Computed values

Calculations on MnGa4 (Im-3m) with DFT-PBE yield a DOS near E_F (about ±0.4 eV) of 0.344 states/eV per atom and a largest atomic spin magnetic moment of 1.098 Bohr magnetons. Experiment gives MnGa4 (Im-3m) an ordered moment of 0.8 μB (for Mn, at 1.5 K, by neutron powder diffraction, on a polycrystal). With PW91, we obtain for Hf2TiCN2 (I4mm) a DOS near E_F (about ±0.4 eV) of 0.315 states/eV per atom. With DFT (LDA), we obtain for the (001) surface of MnZnTe2 (Pnnm) (4.2 Å film) (remark: doubtful) a DOS near E_F (about ±0.4 eV) of 0.434 states/eV per atom. Calculations on Se on the As site (next to 2 Hf and 4 Mo) in HfMoAs2 (Imm2) (substituted fraction x = 1/18) with DFT-PBEsol (remark: doubtful: the average over energy may be far from the value at the Fermi level itself, and can even change the other way) yield a DOS near E_F (about ±0.4 eV) of 0.281 states/eV per atom. Calculations on a neutral S-on-Pt antisite (next to 3 S and 3 Se) in Pt2S2SeTe (P3m1) (24-atom cell) with rev-vdW-DF2 yield a DOS near E_F (about ±0.4 eV) of 0.273 states/eV per atom. With DFT (r2SCAN), we obtain for HfTi3N4 (Cmmm) a DOS near E_F (about ±0.4 eV) of 0.408 states/eV per atom. Calculations on MgNi2Ga (Fm-3m) with DFT-PBEsol yield a DOS near E_F (about ±0.4 eV) of 0.573 states/eV per atom. Calculations on Bi substituting for Se in TiSeS (P-3m1) (25% Bi) with PBE+D3(BJ) yield a DOS near E_F (about ±0.4 eV) of 0.361 states/eV per atom. Calculations on In on the Ge site in CGeSi6 (P3m1) (substituted fraction x = 1/4) with GFN1-xTB (tight binding) yield a DOS near E_F (about ±0.4 eV) of 0.242 states/eV per atom. With WC, we obtain for Zn on the Cu site (site 1 of 2) in Cu3AsSe4 (I-42m) (substituted fraction x = 1/12) a DOS near E_F (about ±0.4 eV) of 0.387 states/eV per atom. Calculations on a neutral Sn vacancy (site 4 of 4) in Sn2S2TeSe (P3m1) (36-atom cell) with DFT (LDA) yield a DOS near E_F (about ±0.4 eV) of 0.217 states/eV per atom. With DFT-PBE, we obtain for a neutral Ni vacancy (site 1 of 2) in Ni2GeSi (P21/m) (32-atom cell) a DOS near E_F (about ±0.4 eV) of 0.327 states/eV per atom. Calculations on Ta substituting for Zr in C15 ZrV2 (Fd-3m) (1 in 8) with DFT-PBE (remark: doubtful) yield a DOS near E_F (about ±0.4 eV) of 1.696 states/eV per atom. Calculations on NbNBr (P3m1) with DFT (LDA) yield a DOS near E_F (about ±0.4 eV) of 0.456 states/eV per atom. With LAK, we obtain for a neutral H interstitial in TaNbN (P31m) (27-atom simulation cell) a DOS near E_F (about ±0.4 eV) of 0.375 states/eV per atom. Calculations on Bi substituting for Ti in layered LiTiO2 (R-3m) (14.3% Bi) with DFT (LDA) (remark: doubtful) yield a DOS near E_F (about ±0.4 eV) of 0.428 states/eV per atom. With DFT-PBEsol, we obtain for W substituting for Mo (site 1 of 2) in MoN (P63/mmc) (6.25% W) a DOS near E_F (about ±0.4 eV) of 0.401 states/eV per atom. With SCAN, we obtain for a neutral vacancy on the Si sublattice in nickel disilicide (Fm-3m) (24-atom simulation cell) a DOS near E_F (about ±0.4 eV) of 0.243 states/eV per atom. Calculations on Zn on the Ni site in CoNiAl2 (P2/m) (substituted fraction x = 1/8) with DFT-PBEsol yield a DOS near E_F (about ±0.4 eV) of 0.724 states/eV per atom, a DOS spin polarization near E_F of -22.65 %, a total magnetization of the cell of 4.125 Bohr magnetons and a largest atomic spin magnetic moment of 0.484 Bohr magnetons. Calculations on ReFeAs (P-62m) with DFT-PBE yield a DOS near E_F (about ±0.4 eV) of 0.794 states/eV per atom, a DOS spin polarization near E_F of 5.25 % and a largest atomic spin magnetic moment of 0.342 Bohr magnetons. With DFT-PBE, we obtain for a neutral vacancy on the Li sublattice in NaLiSc2Te4 (P4/mmm) (32-atom simulation cell) (remark: doubtful) a DOS near E_F (about ±0.4 eV) of 0.312 states/eV per atom. With DFT-PBEsol, we obtain for Ti3NiSi4 (Pm) (remark: doubtful: the average over energy may be far from the value at the Fermi level itself, and can even change the other way) a DOS near E_F (about ±0.4 eV) of 0.518 states/eV per atom. Calculations on N on the C site in TaMoC2 (P-6m2) (substituted fraction x = 1/24) with DFT (LDA) yield a DOS near E_F (about ±0.4 eV) of 0.475 states/eV per atom. With DFT (LDA), we obtain for TiTaCN (R3m) a DOS near E_F (about ±0.4 eV) of 0.335 states/eV per atom. Calculations on Hf2CN (P4/mmm) with DFT (r2SCAN) yield a DOS near E_F (about ±0.4 eV) of 0.207 states/eV per atom, a highest Gamma-point phonon wavenumber of the calculated cell of 581.1 cm⁻¹ and a mixing enthalpy with respect to Fm-3m HfC and Fm-3m HfN of -74.63 meV/atom. Calculations on TiHfCN (R3m) with DFT-PBE yield a DOS near E_F (about ±0.4 eV) of 0.301 states/eV per atom. Calculations on a neutral vacancy on the Ta sublattice in L12 TaCo3 (Pm-3m) (32-atom simulation cell) with DFT-PBEsol yield a DOS near E_F (about ±0.4 eV) of 1.075 states/eV per atom, a DOS spin polarization near E_F of -44.88 %, a total magnetization of the cell of 17.45 Bohr magnetons and a largest atomic spin magnetic moment of 1.065 Bohr magnetons. With DFT-PBEsol, we obtain for a neutral Ni vacancy in L12 Fe3Ni (Pm-3m) (32-atom cell) a DOS near E_F (about ±0.4 eV) of 1.377 states/eV per atom, a DOS spin polarization near E_F of 2.67 % and a largest atomic spin magnetic moment of 2.212 Bohr magnetons. Calculations on TaNbN2 (Pmm2) (biaxially strained by -1% in the (010) plane ({11-20} in parent hexagonal indices)) with LAK yield a DOS near E_F (about ±0.4 eV) of 0.050 states/eV per atom. With rev-vdW-DF2, we obtain for a neutral vacancy on the W sublattice (site 3 of 3) in NbW3Se8 (Pmm2) (24-atom simulation cell) a DOS near E_F (about ±0.4 eV) of 0.295 states/eV per atom. Calculations on η2-AlCu with DFT-PBE yield a DOS near E_F (about ±0.4 eV) of 0.211 states/eV per atom. Calculations on Fe on the Mo site in TaMoS2Se2 (P-6m2) (biaxially strained by -3% in the ordered crystal's own (0001) plane, 1 out of 4) with PW91 yield a DOS near E_F (about ±0.4 eV) of 0.622 states/eV per atom, a DOS spin polarization near E_F of 10.57 %, a total magnetization of the cell of 1.415 Bohr magnetons and a largest atomic spin magnetic moment of 1.401 Bohr magnetons.